Calculated properties

Within HSE12s, Al4CN2O [I-42m] is found to have a calculated VBM–CBM gap of 3.09 eV.
BaAgSeF [P4/nmm] ([100] axis strained uniaxially by +1%) was studied in M06-SX, where its calculated VBM–CBM gap equals 2.37 eV.
Within DFT (r2SCAN), VCuSe2 [P63mc] (on the lattice of NbCuSe2) is found to have a calculated VBM–CBM gap of 0.00 eV.
potassium hexafluorotantalate [P42/mcm] was studied in hybrid DFT (HSE06), where its calculated VBM–CBM gap equals 8.54 eV.
Within hybrid DFT (HSE06), Ir3Zn [Pmmm] is found to have a calculated VBM–CBM gap of 0.00 eV.
Within DFT (r2SCAN), Cs2LiAuF6 [I4/mmm] ([110], [001] shear strain component = +4.5%) (remark: doubtful: two programs disagree under PBEsol) is found to have a calculated VBM–CBM gap of 2.21 eV.
InGa2AlAs4 [Pmm2] (+0.8% equibiaxial strain in (100)) was studied in DFT-PBEsol, where its calculated VBM–CBM gap equals 0.32 eV.
TiZrCN [R3m] was studied in DFT (r2SCAN), where its calculated VBM–CBM gap equals 0.00 eV.
Ag2Al2Se2TeS [P1] (at a pressure of 2 GPa) was studied in hybrid DFT (HSE06), where its calculated VBM–CBM gap equals 2.38 eV.
Within HISS+SOC, Mg3ZrAu4 [Im-3m] is found to have a calculated VBM–CBM gap of 0.00 eV.
KAgTiF6 [P312] (with the lattice vectors of KAgZrF6) was studied in SCAN0, where its calculated VBM–CBM gap equals 5.78 eV.
Within SCAN, Ga2AlP2Sb [I-4m2] (at a pressure of 3 GPa) is found to have a calculated VBM–CBM gap of 0.80 eV.
Within MS1, high-temperature tetragonal niobium oxyphosphate ((100) plane strained biaxially by +1.6%, remaining dimensions unchanged) is found to have a calculated VBM–CBM gap of 3.70 eV.
La2AgAl7 [P4mm] was studied in DFT (r2SCAN), where its calculated VBM–CBM gap equals 0.00 eV.
Within DFT (r2SCAN), Hf2Mn3Ga [R-3m] is found to have a calculated VBM–CBM gap of 0.00 eV.
AgSbO2 [Pnma] was studied in hybrid DFT (HSE06), where its calculated VBM–CBM gap equals 2.12 eV.
Within revM11, InAl5As3Bi3 [P3m1] (on the lattice of InAl5As3Sb3) is found to have a calculated VBM–CBM gap of 4.46 eV.
B3N2P [I-4m2] (at a pressure of 3 GPa) was studied in SCAN, where its calculated VBM–CBM gap equals 1.62 eV.
GeSi2 [P-3m1] (-3% biaxial strain in the (0001) plane) was studied in hybrid DFT (HSE06), where its calculated VBM–CBM gap equals 0.81 eV.
Within DFT-PBEsol, MoIr5 [Cmmm] (at a pressure of 16 GPa) is found to have a calculated VBM–CBM gap of 0.00 eV.
cotunnite-type stannous chloride was studied in hybrid DFT (HSE06), where its calculated VBM–CBM gap equals 3.98 eV. In experiments on SnCl2 (Pnma), the band gap is 3.9 eV (300 K, diffuse reflectance).
Within DFT (r2SCAN), SrYCuSe3 [Cmcm] is found to have a calculated VBM–CBM gap of 1.37 eV.
Within optB88-vdW, TaMoCuPt [Pmmm] (with the lattice vectors of TaMoIrPt) is found to have a calculated VBM–CBM gap of 0.00 eV.
Within BEEF-vdW, CsKAuP [Ama2] is found to have a calculated VBM–CBM gap of 1.15 eV.